DFT results

PBEsol run on In2GaPAs2 (P3m1), +3% uniaxial strain along [0001] finished: strain energy = 7.416 meV/atom, longitudinal stress in uniaxial tension (+) or compression (−) = 3.159 GPa
r2SCAN+rVV10 run on TiTeSe (P3m1), on the lattice of PdTeSe finished: Fermi-surface average of vF = 2.346 10⁵ m/s
PBE+U run on SrCr2O4 (Pmn21) finished: volume per atom = 13.1 Å³/atom; vs experiment: SrCr2O4 (Pmmn): volume = 12.51 Å³/atom (diffraction)
PBEsol run on ZrNBr, nanosheet, in-plane strain: +1%, biaxial finished: harmonic average of the effective mass of holes over crystal directions = 1.732 m₀, strain energy = 2.277 meV/atom, average in-plane stress (tensile positive) = 2.128 N/m
LAK run on InN finished: volume per atom = 16.2 Å³/atom; vs experiment: volume = 15.39 Å³/atom (diffraction)
PBE run on gamma-ZrH, at 3 GPa (remark: without LO-TO splitting) finished: highest phonon wavenumber at q = 0 (without LO–TO splitting) = 1344 cm^-1
PET-MAD-S 1.6 (machine-learned potential) run on Sn₂GePb (P3m1), -3% uniaxial deformation along [0001] finished: volume per atom = 33.3 Å³/atom
PBE+D3(BJ) run on HfSSe (P3m1) finished: calculated energy band gap = 0.54 eV
PET-MAD-S 1.6 (machine-learned potential) run on HfWCN (Pmn2₁) finished: volume per atom = 11.3 Å³/atom
PBE run on Ti₃VB₄ (Pm) finished: density of electronic states g(E) within roughly 0.2 eV on either side of the Fermi level = 0.493 states/eV per atom
r2SCAN run on NaNbO₃ (R3m), biaxial ε∥ = +1.5%, (0001) plane finished: strain energy = 4.830 meV/atom, avg. in-plane stress (+ = tension) = 4.072 GPa
r2SCAN+SOC run on Al₂NAs (P3m1), in the unit cell of Al₂NP finished: density of electronic states g(E) within roughly 0.2 eV on either side of the Fermi level = 0.281 states/eV per atom